First-principles data

Al₂NiMn [P4/mmm], (110)-oriented surface, thickness t = 5.9 Å by DFT (PBEsol) → E_vac − E_F 4.73 eV
Pd7Ga3 [C2/m], (010) surface, 4.1 Å film by DFT (r2SCAN) → E_vac − E_F 4.70 eV
NiAl (nickel monoaluminide), film with its surfaces parallel to the (110) planes, about 10 Å thick, with iron in place of the outermost aluminum by DFT (PBEsol) → E_vac − E_F 4.80 eV
Ni₂B (dinickel boride) [I4/mcm], (101)-oriented surface, thickness t = 8.1 Å by DFT-LDA → E_vac − E_F 5.06 eV
NiB [Cmcm], (001) surface, 6.0 Å film by DFT (PBEsol) → E_vac − E_F 5.22 eV
HgY [Pm3̄m], (110)-oriented surface, thickness t = 15.6 Å by optB88-vdW → E_vac − E_F 3.76 eV
MoSe2 [P21/m], sheet, 1 layer by rev-vdW-DF2 (remark: doubtful: the k-mesh, or the interpolation on it, may be too coarse) → E_vac − E_F 5.29 eV; vs experiment: MoSe2 (hexagonal monolayer, P63/mmc): work function 4.27 eV (monolayer, 300 K, UPS secondary electron onset)
Heusler FeRu₂Si, (110)-oriented surface, thickness t = 8.3 Å by DFT (r2SCAN) → E_vac − E_F 4.66 eV
HfGeSe₃S, freestanding sheet by DFT (PBE) → E_vac − E_F 5.96 eV
ordered RuGe₀.₅Si₀.₅ [P2₁], (001)-oriented surface, thickness t = 9.5 Å by DFT (PBEsol) → E_vac − E_F 4.63 eV
NbMoSe4 [Pmma], sheet, 2 layers by PBE+D3(BJ) → E_vac − E_F 5.51 eV
PdFeV₂ [P4/mmm], (110)-oriented surface, thickness t = 5.7 Å by DFT (PBE) (remark: doubtful) → E_vac − E_F 4.48 eV
NbSn2Se6, sheet by DFT (PBE) → E_vac − E_F 5.31 eV
PtHfSi [Pnma], (001)-oriented surface, thickness t = 3.8 Å by DFT (PBE) → E_vac − E_F 3.64 eV
ordered TiSi₀.₅Ge₁.₅ [C2], (100)-oriented surface, thickness t = 6.5 Å by DFT (PBE) → E_vac − E_F 4.24 eV
Si₂CGe [P3m1], (112̄0)-oriented surface, thickness t = 5.2 Å by DFT (r2SCAN) → E_vac − E_F 4.75 eV
In2SbI, Se substituting for I in a sheet, 25% Se by PBE+rVV10L (remark: doubtful) → E_vac − E_F 4.73 eV
PdPtFe₂ [Pmmm], (110)-oriented surface, thickness t = 6.5 Å by DFT (PBEsol) → E_vac − E_F 5.02 eV
NiLiO₆I [P312], (112̄0)-oriented surface, thickness t = 5.0 Å by vdW-DF2 → E_vac − E_F 7.09 eV
WNb [Cmme], (010)-oriented surface, thickness t = 6.8 Å by DFT (PBEsol) → E_vac − E_F 4.78 eV
GeBi₂SeTe₃ [R3m], freestanding sheet, 2L by vdW-DF-C09 (remark: doubtful) → E_vac − E_F 4.99 eV
AgCo, film with its surfaces parallel to the (112̄0) planes, ~8 Å thick ({110} of the parent cubic lattice) by DFT-LDA → E_vac − E_F 4.52 eV
Ni (nickel) [Fm3̄m], (001)-oriented surface, thickness t = 8.7 Å by DFT (PBEsol) → E_vac − E_F 5.06 eV; vs experiment: work function 5.22 eV ((001) face)
hexagonal graphite (carbon), freestanding sheet, 2L by DFT-LDA → E_vac − E_F 4.53 eV; vs experiment: C (P63/mmc): work function 4.8 eV (film, 7 layers, Kelvin probe force microscopy in ultra-high vacuum)
Sn₂CuPd [Pnnm], (010)-oriented surface, thickness t = 14.1 Å by DFT (PBEsol) → E_vac − E_F 4.33 eV
L12 FePd₃, (111)-oriented surface, thickness t = 11.0 Å by DFT (PBEsol) → E_vac − E_F 5.13 eV
GaAs [R-3m], (0001) surface, 20.0 Å film by DFT (PBEsol) → E_vac − E_F 4.30 eV; vs experiment: GaAs (F-43m): work function 4.7 eV (p-type)
AlZr₂N MAX phase, (101̄0)-oriented surface, thickness t = 8.4 Å by AM05 → E_vac − E_F 3.30 eV
TaNI [P3m1], sheet, 1 layer by DFT (PBEsol) → E_vac − E_F 3.54 eV
WC-type molybdenum mononitride, (112̄0)-oriented surface, thickness t = 5.7 Å by DFT (PBE) → E_vac − E_F 4.36 eV; vs experiment: MoN (phase not stated): work function 5.33 eV (capacitor top electrode material)
WMoNbS₆ [P1], freestanding sheet, 1L by PBE+D3(BJ) → E_vac − E_F 5.89 eV
NbSnS3Se [Cm], sheet, 1 layer by DFT-LDA → E_vac − E_F 5.66 eV